Calculated properties

ZrTi3C2Se2 (P3m1, trigonal) by PET-OMat-S (machine-learned potential) => volume 14 Å³ per atom
SrPdNiGa5 (Imm2, orthorhombic) by r²SCAN => lattice constant a 4.055 Å, lattice constant b 7.131 Å, lattice constant c 9.955 Å, density 6.937 g/cm³, mean distance to the nearest neighbour 2.507 Å
SiSn (P63mc, hexagonal) by PBEsol => lowest optical phonon at the zone centre (negative if imaginary) 44.61 cm⁻¹
V2Pd3Au3 (Fmmm, orthorhombic) by r²SCAN (remark: doubtful) => density of states within about 0.2 eV of the Fermi level 0.537 states/eV per atom
Fe4MnPd2Ni (P4/mmm, tetragonal) by r²SCAN => density of states within about 0.2 eV of the Fermi level 0.415 states/eV per atom, spin polarisation near the Fermi level -36.13 %, largest spin moment on one atom 3.768 μB
Sr2CuNiO3Se (P4/nmm) by r2SCAN+rVV10 => magnetic moment 0.2 μB per atom
Sc5Pt4Li (P4/mmm, tetragonal), (001) biaxial strain, ε = -2.4% by vdW-DF2 => density of states within about 0.2 eV of the Fermi level 0.895 states/eV per atom
Co2InAg3Cu4 (Amm2, orthorhombic) by HISS => theoretical band gap 0.0 eV
Ge3Si2C3 (Fmm2) by PBEsol => formation energy 0.3 eV per atom
TaNb3Ni2Si4 (Cm, monoclinic) by r²SCAN => theoretical band gap 0.0 eV
RbAu2PSe4 (I222, orthorhombic) by PET-MAD-S 1.6 (machine-learned potential) => bulk modulus 17 GPa
NaS2TaO7 (Cmcm, orthorhombic) by r2SCAN+D3(BJ) (remark: doubtful) => electron effective mass 3.36 electron masses
Rb3NbSe3Te (Cc, monoclinic) by r²SCAN => volume 38 Å³ per atom
KVSe2 (P63/mmc, hexagonal) by PBEsol (remark: without LO-TO splitting) => highest zone-center phonon 354 cm⁻¹
Co2MgSi (Fm-3m) by vdW-DF => density of states within about 0.2 eV of the Fermi level 0.651 states/eV per atom, mean Fermi velocity 2.463 10⁵ m/s
Pt4Ag3Sn (I4/mmm) by r2SCAN+rVV10 => volume 16 Å³ per atom
SbIn3S6 (P21/m, monoclinic) by HSEsol => theoretical band gap 2.2 eV
LuCoF5 (C2/c) by PBEsol => largest spin moment on one atom 2.684 μB
CaYAu2Ga4 (Amm2, orthorhombic) by LDA+SOC => theoretical band gap 0.0 eV
CdZn7S5Se3 (P3m1, trigonal) by r²SCAN => hole mass (harmonic mean over directions) 0.461 m_e
Lu3Ru2Al (P4/mmm, tetragonal), (001) biaxial strain, ε = -3.6% by r²SCAN => density of states within about 0.2 eV of the Fermi level 0.472 states/eV per atom, energy relative to the unstrained cell 30.97 meV/atom, mean in-plane stress, positive in tension -6.867 GPa
Fe5SnAl4 (P4/mmm), on the lattice of Fe5GaAl4 by PBEsol (remark: doubtful) => magnetocrystalline anisotropy (positive for an easy axis) 0.014 meV/atom, magnetocrystalline anisotropy per volume (positive for an easy axis) 0.188 MJ/m³
Pt6Mn5Fe (C2/m, monoclinic) by HSE06 (remark: doubtful) => volume 15 Å³ per atom
Fe3N (P-6m2) by MACE-MPA-0 (machine-learned potential) => bulk modulus 138 GPa; vs expt.: Fe3N (P6322): bulk modulus = 154 GPa (powder, synchrotron X-ray diffraction in a diamond anvil cell)
MgAuAg (I4mm, tetragonal) by MACE-MPA-0 (machine-learned potential) => formation energy -0.4 eV per atom
RhCu5 (Cmmm, orthorhombic) by PBEsol => bulk modulus 185 GPa
Ba2CdGe2O7 (P-421m), on the lattice of Ba2CuGe2O7 by HSE06 => theoretical band gap 4.8 eV
IrCo3 (Imm2), +1.6% biaxial strain in the (001) plane by PBEsol => lattice constant a 2.614 Å, lattice constant b 8.269 Å, lattice constant c 4.338 Å, density 13.07 g/cm³, mean distance to the nearest neighbour 2.523 Å, shortest distance from Co to its first shell of neighbours 2.521 Å
Hf2Ni3Si4 (P-3m1) by LDA (VWN) => theoretical band gap 0.0 eV
rock-salt indium(III) phosphide (Fm-3m, cubic) by r2SCAN-L => volume 21 Å³ per atom; vs expt.: InP (F-43m): volume = 25.03 Å³/atom (diffraction)
Hf2Nb2Ge3 (R-3m, rhombohedral) by MACE-MPA-0 (machine-learned potential) => bulk modulus 115 GPa
PbZn2O3 (Immm, orthorhombic) by HSE06 => theoretical smallest direct gap 2.898 eV, shear modulus (Hill average) 49.92 GPa, Young's modulus (Hill average) 133.3 GPa, Poisson's ratio (Hill average) 0.336, longitudinal speed of sound in a polycrystal 4.886 km/s, transverse speed of sound in a polycrystal 2.430 km/s